Crystal, Space group, Case, Theory, Remark, Result, experiment
monoclinic ordered Ge0.2Si0.8, C2/m, +1% [010] uniaxial strain, GGA-PBE, -, volume 21.1 Å³/atom, -
Ba2SmCu3O7, Pmmm, +2.4% biaxial strain in the (001) plane, GGA-PBEsol, -, lattice constant a 3.894 Å; lattice constant b 3.968 Å; lattice constant c 11.31 Å; density 6.914 g/cm³; mean distance to the nearest neighbour 2.106 Å; shortest distance from Ba to its first shell of neighbours 2.786 Å, "Ba2SmCu3O7 (Pmmm): a = 3.85, b = 3.906, c = 11.734 Å (diffraction, on the paper's own axes)"
Al3CoN, R3m, -, PET-OMat-S (machine-learned potential), without LO-TO splitting, highest zone-center phonon 617 cm-1, -
HfV5CN5, P3m1, -3.6% biaxial strain in the (0001) plane, r²SCAN, -, "density of states within about 0.4 eV of the Fermi level 0.517 states/eV per atom; energy relative to the unstrained cell 41.20 meV/atom; mean in-plane stress, positive in tension -21.36 GPa", -
hexagonal CCo2O, P-6m2, -, GGA-PBE, -, density of states within about 0.2 eV of the Fermi level 0.951 states/eV per atom; mean Fermi velocity 1.644 10⁵ m/s; spin polarisation near the Fermi level -85.42 %; largest spin moment on one atom 0.985 μB, -
orthorhombic intermetallic PtSn4, Ccce, -, DFT-LDA, -, density of states within about 0.4 eV of the Fermi level 0.343 states/eV per atom, -
CuInP2Se6, -, two-dimensional (2D) nanosheet, GGA-PBEsol, -, electron affinity 4.46 eV, -
orthorhombic vanadium niobium oxide VNbO4, Cmmm, -4.5% [100] uniaxial strain, r²SCAN, -, magnetic moment 0.33 μB/atom, -
monoclinic ordered TiSi0.5Ge0.5, P2/m, -, GGA-PBEsol, -, volume 14.8 Å³/atom, -
InGaSSe, -, "sheet, -0.5% biaxial strain in its plane", GGA-PBE, -, "hole mass (harmonic mean over directions) 0.294 m_e; energy relative to the unstrained cell 0.548 meV/atom; mean in-plane stress, positive in tension -0.391 N/m", -
Bi2SeTe2, -, two-dimensional (2D) nanosheet, optB88-vdW, -, computed band gap 1.04 eV, -
tetragonal ordered In0.25Ga0.25Al0.5N, I-42m, -, PET-OMat-S (machine-learned potential), -, volume 12.1 Å³/atom, -
monoclinic ordered SnS0.5Se0.25Te0.25, C2/m, -, optB88-vdW, -, volume 27.5 Å³/atom, -
hexagonal strontium indium phosphide SrIn2P2, P63/mmc, "uniaxial ε_[0001] = +3%, ε_⊥ = 0", GGA-PBE, -, hole mass (harmonic mean over directions) 0.094 m_e, -
orthorhombic iridium platinum germanide IrPtGe2, Pmn21, -, DFT-LDA, -, density of states within about 0.2 eV of the Fermi level 0.155 states/eV per atom, -
triclinic ordered LiAl0.25Ga0.75O2, P1, "+2.4% equibiaxial strain in (001), other strain components zero", r²SCAN, -, computed band gap 4.22 eV, -
rhombohedral sodium indium sulfide NaInS2, R-3m, "(0001) biaxial strain, ε = +1.2%", PET-OMat-S+D3(BJ) (machine-learned potential), -, volume 20.9 Å³/atom, unstrained NaInS2 (R-3m): volume = 20.76 Å³/atom (diffraction)
monoclinic intermetallic AgIn4AuSn4, C2, -, GGA-PBEsol, -, density of states within about 0.2 eV of the Fermi level 0.435 states/eV per atom, -
rhombohedral ordered Hf0.4Zr0.4Ti0.2N, R-3m, "(0001) biaxial strain, ε = +1%", GGA-PBEsol, -, lattice constant a 3.191 Å; lattice constant c 38.34 Å; density 9.682 g/cm³; mean distance to the nearest neighbour 2.228 Å; shortest distance from N to its first shell of neighbours 2.192 Å; longest distance from N to its first shell of neighbours 2.301 Å, -
B4 OZn, -, "(0001) biaxial strain, ε = -1.5%", Tersoff (force field), -, "energy relative to the unstrained cell 3.743 meV/atom; mean in-plane stress, positive in tension -3.441 GPa", -
orthorhombic ordered Si0.5Sn0.5, Pmma, "(001) biaxial strain, ε = -0.8%", GGA-PBEsol, without LO-TO splitting, highest zone-center phonon 418 cm-1, -
α-FeO4S, -, "uniaxial ε_[100] = +2.4%, ε_⊥ = 0", GGA-PBE, -, mean distance to the nearest neighbour 1.582 Å; shortest distance from O to its first shell of neighbours 1.487 Å; longest distance from O to its first shell of neighbours 1.512 Å, -
rhombohedral cobalt nickel silicide Co2Ni3Si10, R-3m, -, PET-OMat-S (machine-learned potential), -, elastic constant C44 45.20 GPa; Poisson's ratio (Hill average) 0.353; longitudinal speed of sound in a polycrystal 6.632 km/s; transverse speed of sound in a polycrystal 3.158 km/s; elastic Debye temperature 449.7 K, -
ScPb2SbO6, Imm2, -, GGA-PBE, -, lattice constant a 5.778 Å; lattice constant b 8.187 Å; lattice constant c 5.889 Å; density 8.072 g/cm³; mean distance to the nearest neighbour 2.097 Å; shortest distance from Sb to its first shell of neighbours 1.985 Å, -